DFT results

barium strontium platinum germanide (BaSrPt₂Ge₆) [Amm2]
functional: HSE06 hybrid DFT
cell volume per atom: 21.0 Å3/atom

BrCsF₆ [R-3m]
functional: r2SCAN meta-GGA
remark: doubtful: two programs disagree under PBEsol
cell volume per atom: 18.4 Å3/atom
measured: BrCsF6 (R-3): volume 17.48 Å³/atom (diffraction)

HgCl2 [Pnma], +3% biaxial strain in the (100) plane
functional: rev-vdW-DF2
cell volume per atom: 28.7 Å3/atom
measured: unstrained HgCl2 (Pnma): volume 27.37 Å³/atom (diffraction)

Zr₈Ru₃Pd intermetallic [P4/mmm]
functional: r2SCAN meta-GGA
cell volume per atom: 19.3 Å3/atom

cesium manganese chloride (Cs₂MnCl₄) [I4/mmm]
functional: MACE-MPA-0 (machine-learned potential)
remark: not the ground state
cell volume per atom: 32.8 Å3/atom

rubidium cobalt oxide (RbCo₃O₆) [C2/m]
functional: PET-OMat-S (machine-learned potential)
cell volume per atom: 14.4 Å3/atom

AsHgP [R3m]
functional: SevenNet-0 (machine-learned potential)
remark: doubtful: it relaxed to a cell whose proportions differ from the given one's by over 8%
cell volume per atom: 27.9 Å3/atom

CCl₃F₃Si [C2/m], under 1.5 GPa pressure
functional: r2SCAN+D3(BJ)
cell volume per atom: 18.4 Å3/atom
measured: CCl3F3Si (C2/m) at ambient pressure: volume 21.24 Å³/atom (diffraction)

manganese platinum telluride (MnPtTe) [R3m], [1-100] axis strained uniaxially by -1.5%
functional: DFT (PBEsol)
cell volume per atom: 20.2 Å3/atom

hafnium platinum germanide (Hf₂PtGe) [P2₁/m]
functional: r2SCAN meta-GGA
cell volume per atom: 18.9 Å3/atom

W₂NiAl₃ intermetallic [R-3m]
functional: r2SCAN meta-GGA
cell volume per atom: 13.6 Å3/atom

gadolinium iron germanide (GdFeGe₂) [Cmcm]
functional: MACE-MPA-0 (machine-learned potential)
cell volume per atom: 18.7 Å3/atom

SrNi3O4 [P4/mmm]
functional: MACE-MPA-0 (machine-learned potential)
cell volume per atom: 14.6 Å3/atom

Hf₂Au₄Cd₃ intermetallic [P-3m1]
functional: SOGGA
cell volume per atom: 18.4 Å3/atom

FeCo₃Pt intermetallic [P2₁/m]
functional: DFT (PBEsol)
cell volume per atom: 11.7 Å3/atom

CaZnGa3 [I-4m2]
functional: DFT-LDA
cell volume per atom: 18.2 Å3/atom

Nb₃Ru₄In intermetallic [R-3m], -0.75% (0001) biaxial strain
functional: MACE-MPA-0 (machine-learned potential)
cell volume per atom: 16.1 Å3/atom

lead sulfide (PbS) [I4/mmm]
functional: rev-vdW-DF2
cell volume per atom: 28.6 Å3/atom
measured: PbS (Fm-3m): volume 26.15 Å³/atom (diffraction)

Cl₂O₂Pb₂Zn [C2/m]
functional: r2SCAN+rVV10
cell volume per atom: 19.8 Å3/atom

lead tin zinc sulfide (Pb₃Sn₂ZnS₆) [C2/m]
functional: DFT (PBEsol)
cell volume per atom: 23.5 Å3/atom

Ge₃Pt₂Se₅ [R-3m], under 6 GPa pressure
functional: HSE06 hybrid DFT
cell volume per atom: 18.5 Å3/atom

Na2SrCaMg2Si2N6 [C2]
functional: DFT (PBEsol)
cell volume per atom: 12.6 Å3/atom

CF₄ [C2/c]
functional: r2SCAN+D3(BJ)
remark: doubtful
cell volume per atom: 12.6 Å3/atom
measured: volume 13.32 Å³/atom (diffraction)

Bi₄SSeTe₄ [Cm]
functional: PET-MAD-S 1.6+D3(BJ) (machine-learned potential)
cell volume per atom: 32.2 Å3/atom